Calculated properties

According to r2SCAN, Ga2La6Pt [P-62m, No. 189] has a shear modulus of 13 GPa and a Young's modulus of 35 GPa. According to r2SCAN, HfZr2N2 [R-3m] has a shear modulus of 111 GPa and a Young's modulus of 282 GPa. At the r2SCAN level, N6Ti5 [P-4m2, No. 115] shows a shear modulus of 74 GPa and a Young's modulus of 186 GPa. At the r2SCAN level, Al2Ba6Ga10O25 [C2, No. 5] shows a shear modulus of 35 GPa and a Young's modulus of 90 GPa. According to r2SCAN, Ti8Mn2Fe3Ir3Pb2 [I4/mmm] has a shear modulus of 41 GPa and a Young's modulus of 110 GPa. At the r2SCAN level, Na2S·5H2O [Cmcm] shows a shear modulus of 12 GPa and a Young's modulus of 32 GPa. According to r²SCAN+rVV10, Li2Ca(CO3)2·2H2O [P21/c, No. 14] has a shear modulus of 25 GPa and a Young's modulus of 65 GPa. According to r2SCAN, CsGe6Ni10 [P4/mmm, No. 123] has a shear modulus of 21 GPa and a Young's modulus of 53 GPa. According to r2SCAN, Ba2O7Ta2 [Immm, No. 71] has a shear modulus of 73 GPa and a Young's modulus of 184 GPa. At the r²SCAN+D4 level, Sc4Hf3S12 [C2/m] shows a shear modulus of 25 GPa and a Young's modulus of 62 GPa. At the r²SCAN+U+rVV10 level, Ba2O13Ti6 [C2/m, No. 12] shows a shear modulus of 71 GPa and a Young's modulus of 183 GPa. According to r2SCAN, AuN4PdRe2 [Pmma, No. 51] has a shear modulus of 128 GPa and a Young's modulus of 334 GPa. According to r2SCAN, AsCsGe5La12O13Zn6 [P21/m, No. 11] has a shear modulus of 46 GPa and a Young's modulus of 117 GPa. According to r²SCAN+rVV10, BaHgZn3Te5 [P213] has a shear modulus of 18 GPa and a Young's modulus of 47 GPa. Experiment gives PbMoO4 (I41/a) a shear modulus of 25 GPa (wulfenite, single crystal, 298 K, isotropic average) and a Young's modulus of 66 GPa. According to r²SCAN+rVV10, scheelite-type lead molybdate has a shear modulus of 28 GPa and a Young's modulus of 75 GPa. According to r2SCAN, Mg2PBr [Pna21] has a shear modulus of 12 GPa and a Young's modulus of 32 GPa. According to r²SCAN+rVV10, Sr4MgSiTe2Se [P4/nmm] has a shear modulus of 27 GPa and a Young's modulus of 65 GPa. According to r²SCAN+rVV10, As2Ba4GaKTe3 [P21/c, No. 14] has a shear modulus of 14 GPa and a Young's modulus of 36 GPa. At the r2SCAN level, AlAs2Tl [I-42d, No. 122] shows a shear modulus of 32 GPa and a Young's modulus of 82 GPa. At the r2SCAN level, B5BeLa [P4mm, No. 99] shows a shear modulus of 97 GPa and a Young's modulus of 238 GPa. At the r2SCAN level, N4NbScZr2 [P63/mmc, No. 194] shows a shear modulus of 157 GPa and a Young's modulus of 392 GPa. According to r²SCAN+rVV10, AlGa2InO6 [Pna21, No. 33] has a shear modulus of 55 GPa and a Young's modulus of 145 GPa. At the r2SCAN level, GePt7 [I4mm, No. 107] shows a shear modulus of 58 GPa and a Young's modulus of 160 GPa. At the r2SCAN level, CrMnN2 [P4/mmm, No. 123] shows a shear modulus of 160 GPa and a Young's modulus of 395 GPa. According to r²SCAN+U+rVV10, Bi2Sb3Te5 [Pm, No. 6] has a shear modulus of 14 GPa and a Young's modulus of 36 GPa. At the r2SCAN level, Er2OS2 [P21/c] shows a shear modulus of 50 GPa and a Young's modulus of 128 GPa. According to r2SCAN, HfMgN4Zr2 [P4/mmm, No. 123] has a shear modulus of 181 GPa and a Young's modulus of 438 GPa. According to r²SCAN+rVV10, BiNaNb4W2 [P4/nmm, No. 129] has a shear modulus of 25 GPa and a Young's modulus of 68 GPa. At the r²SCAN+rVV10 level, half-Heusler PtSnTi shows a shear modulus of 64 GPa and a Young's modulus of 169 GPa. According to r2SCAN, B6Dy5MoO18 [P-1, No. 2] has a shear modulus of 59 GPa and a Young's modulus of 158 GPa. At the r²SCAN+U level, Ca2O13Sr3V3 [P-1, No. 2] shows a shear modulus of 37 GPa and a Young's modulus of 95 GPa. In experiments on Y2Si2O7 (C2/m), the shear modulus is 65 GPa and the Young's modulus is 170 GPa. According to r²SCAN+rVV10, yttrium disilicate [C2, No. 5] has a shear modulus of 52 GPa and a Young's modulus of 136 GPa.